When SrMoSe<sub>4</sub> (space group I4<sub>1</sub>/amd) is calculated with optB88-vdW, the theoretical min. direct gap is 0.589 eV.

We ran revM11 on C7H9NO2S (space group P1) (+1.5% biaxial strain in the (100) plane, other dimensions held) and found that its theoretical min. direct gap is 10.59 eV.

When alpha-stannous selenide (space group Pnma) (+4.5% shear strain between [100] and [001]) is calculated with r²SCANh, the theoretical min. direct gap is 1.544 eV. In the lab, unstrained SnSe (orthorhombic layered Pmcn, Pnma) shows a smallest direct gap of 1.05 eV (300 K, polarised white-light reflection/transmission).

We ran HLE17 on GeAs<sub>2</sub>Te<sub>4</sub> (space group R-3m) (-0.5% biaxial strain in the (0001) plane) and found that its theoretical min. direct gap is 0.540 eV.

We ran SCAN on Cd5BeS3Se3 (space group P3m1) and found that its theoretical min. direct gap is 1.156 eV.

When Ga<sub>2</sub>AsBi (space group I-42d) (at 4.5 GPa) is calculated with DFT-r2SCAN (remark: doubtful: the gap is so narrow that the bands may be crossed or inverted), the theoretical min. direct gap is 0.111 eV.

When C<sub>5</sub>H<sub>10</sub>F<sub>6</sub>N<sub>2</sub>O<sub>4</sub>S<sub>2</sub> (space group P2<sub>1</sub>/c) is calculated with DD-RSH-CAM, the theoretical min. direct gap is 10.96 eV.

We ran TASK on ordered In<sub>0.1</sub>Ga<sub>0.1</sub>Al<sub>0.8</sub>As<sub>0.4</sub>P<sub>0.6</sub> (space group Pm) (+0.75% biaxial strain in the (001) plane) and found that its theoretical min. direct gap is 2.367 eV.